DFT results

Compound, Space group, Case, experiment, Functional, Volume [Å³ per atom]
NSc3, "C2/m, monoclinic", -, -, DFT (r2SCAN), 18.0
Ni2Sc2Te5, "Cm, monoclinic", -, -, r²SCAN+rVV10, 24.6
FeN6P3, "Pna21, orthorhombic", -, -, r²SCAN+rVV10, 11.3
NiO2, P42/mnm, no spin, -, DFT (r2SCAN), 8.7
CeCs2F6, "Cmcm, orthorhombic", -, -, r²SCAN+rVV10, 18.9
Co2Ni6Cu2H5, R-3m, -, -, DFT (r2SCAN), 7.9
Ba4CoS5, "P4/mmm, tetragonal", -, -, DFT (r2SCAN), 33.7
CGaGeO6, "Cmce, orthorhombic", -, -, r²SCAN+rVV10, 11.9
AuGaO5Pd2, "P21/m, monoclinic", -, -, DFT (r2SCAN), 12.7
Ni2Pd6Te, "Cmmm, orthorhombic", -, -, DFT (r2SCAN), 15.7
Co4FeGa, "C2/m, monoclinic", -, -, DFT (r2SCAN), 11.5
As2In4S3, "P3m1, trigonal", -, -, r²SCAN+rVV10, 26.0
Mg2O4Pb, "Imma, orthorhombic", -, -, HSEsol, 11.7
Au3P3Ru, "Pmn21, orthorhombic", -, -, r²SCAN+rVV10, 16.4
Cd2I2Se, "I-4m2, tetragonal", -, -, r²SCAN+D4, 36.4
As2MnZn2, "P-3m1, trigonal", -, -, DFT (r2SCAN), 18.6
GeSSe3, "P1, triclinic", -, -, r²SCAN+rVV10, 27.2
CaS3Zr2, "P63/mmc, hexagonal", -, -, DFT (r2SCAN), 19.0
HfMg2V, "P4/nmm, tetragonal", -, -, DFT (r2SCAN), 20.1
Mg3HfO5, P2/c, no spin, -, DFT (r2SCAN), 10.9
As2AuCl2Cu5Li6O, "P4/mmm, tetragonal", -, -, SCAN, 14.0
FeAuSi2, C2221, -, -, DFT (r2SCAN), 14.7
CNiSr, "Cm, monoclinic", -, -, DFT (r2SCAN), 17.5
Ag2NbS4Ti, "Pc, monoclinic", -, -, r²SCAN+rVV10, 18.8
Al2CaO4, "P21/m, monoclinic", -, Al2CaO4 (P21/c): volume = 12.73 Å³/atom (diffraction), DFT (r2SCAN), 10.3
BiCu3O6, "Cmmm, orthorhombic", -, -, DFT (r2SCAN), 11.2
Bi3TcO7, P21, -, -, DFT (r2SCAN), 14.4
AsCo2Mn, "Cmcm, orthorhombic", -, -, DFT (r2SCAN), 13.2
Li2BiIO5, P4mm, -, -, DFT (r2SCAN), 16.1
HfO5Zn3, "Pca21, orthorhombic", -, -, DFT (r2SCAN), 11.9
Hg2Ni2O7, "Fd-3m, cubic", -, -, DFT (r2SCAN), 10.7
Al2SnAs2, R3m, -, -, r²SCAN+rVV10, 25.0